Computed values

Crystal; Space group; Case; Theory; Remark; Result; experimental value
In₂Al₂SSe₃; #8; -; DFT-LDA; doubtful; electron effective mass 0.41 m_e; -
Mn4Al3GaGe4; I4mm; -; GGA-PBEsol; -; "DOS within ~0.4 eV of E_F 0.546 states/eV per atom; DOS spin polarization near E_F -41.37 %; Voigt–Reuss–Hill shear modulus 67.03 GPa; Hill-averaged Young's modulus 172.9 GPa; elastic constant C11 239.1 GPa; elastic constant C12 78.69 GPa"; -
Cs2TiBr4Cl2; I4/mmm; on the lattice of Rb2TiBr4Cl2; r²SCAN; without LO-TO splitting; highest-frequency Γ mode without LO–TO splitting 342 cm⁻¹; -
TiPd2Zn; I4/mmm; -; MACE-MPA-0 (machine-learned potential); -; formation energy -0.61 eV atom⁻¹; -
Ca₂IrRhN₂; #47; -; HSE03+SOC; -; DOS within ~0.4 eV of E_F 0.301 states/eV per atom; -
Ni₂Al₃; #139; -; HSE; -; cell volume per atom 12.5 Å3/atom; -
Ca2ScO3Cl; P4/nmm; -; r²SCAN; without LO-TO splitting; highest-frequency Γ mode without LO–TO splitting 704 cm⁻¹; -
In₃PAs₂; #44; -; HSE; -; calculated electronic band gap 0.69 eV; In3PAs2 (alloy, F-43m): band gap = 0.7 eV (0 K, transmission edge and photoluminescence)